First-principles data

According to MACE-MPA-0 (machine-learned potential), In₃Pt₃Sn₂ (Pmm2) (biaxially strained by +0.5% in the (100) plane) has a mean atomic volume of 23.0 Å³/atom.
According to SevenNet-0 (machine-learned potential), CdSnSb2 (P3m1) (+1% uniaxial strain along [0001]) has a mean atomic volume of 36.8 Å³/atom.
At the PET-MAD-S 1.6+D3(BJ) (machine-learned potential) level, Ga₂In₂SSe₃ (P3m1) (uniaxial strain ∥ [1-100]: +1.5%) shows a mean atomic volume of 26.1 Å³/atom.
At the MACE-MPA-0 (machine-learned potential) level, P₂Zr (Pnma) (uniaxial strain ∥ [010]: +2%) shows a mean atomic volume of 16.4 Å³/atom. In experiments on unstrained P2Zr (Pnma), the volume is 16.69 Å³/atom (diffraction).